Compound	Symmetry	Case	Method	Remark	Result	observed
Ga4TeSeS2	-	two-dimensional (2D) nanosheet	GGA-PBEsol	-	harmonic mean of the directional hole effective masses 0.214 m_e	-
rhombohedral AgAl4	R-3m, No. 166	-	HSE	-	electronic density of states near the Fermi level (within about 0.2 eV) 0.258 states/eV per atom	-
Pd4Ni4Si3Ge	I4mm	-	PET-OMat-S (machine-learned potential)	without LO-TO splitting	top zone-centre optical mode 408 cm^-1	-
In3GaAl2Sb6	Cm	Cm order with 50% unlike pairs	GGA-PBEsol	-	ΔE vs. Pm order 0.134 meV per atom	-
hexagonal NbCo2	P63/mmc, No. 194	under biaxial strain of -4.5% in the (10-10) plane	PBEsol+DMFT	-	maximum dynamically screened moment of a d shell in the paramagnetic state 0.356 μ_B; largest instantaneous d-shell magnetic moment 1.741 μ_B; mass enhancement m*/m 1.421	-
Sr3NiAs2O9	P-3m1	-	r²SCAN	-	enthalpy of formation -2.19 eV atom⁻¹	-
B2 AgLi	-	-	GGA-PBEsol	-	V/N 15.0 Å³ per atom	volume 15.90 Å³/atom (diffraction)
orthorhombic InSb (indium antimonide)	Pmna, No. 53	-	v2-sregTM	-	calculated energy gap 0.00 eV	InSb (zinc blende, F-43m): band gap 0.23 eV (literature experimental data extrapolated to 0 K)
trigonal Hg2Mn2SeTe3	P3m1, No. 156	-	r²SCAN	-	density 6.228 g cm⁻³; mean nearest-neighbor separation 2.727 Å; a-axis lattice constant 4.514 Å; c 14.70 Å; average Mn-site bond length (4 nearest neighbors) 2.753 Å	-
Co6PtGe4	P3m1	-1.5% biaxial strain in the (0001) plane	GGA-PBEsol	-	calculated energy gap 0.00 eV	-
cubic Cs2ScAgCl6	Fm-3m, No. 225	-	HSE	-	calculated E_g (direct) 5.116 eV; harmonic mean of the directional hole effective masses 0.868 m_e	-
trigonal SrY2S3	P-3m1, No. 164	P-3m1 ordering, 33% unlike pairs	r²SCAN-L	-	electronic density of states near the Fermi level (within about 0.4 eV) 0.340 states/eV per atom	-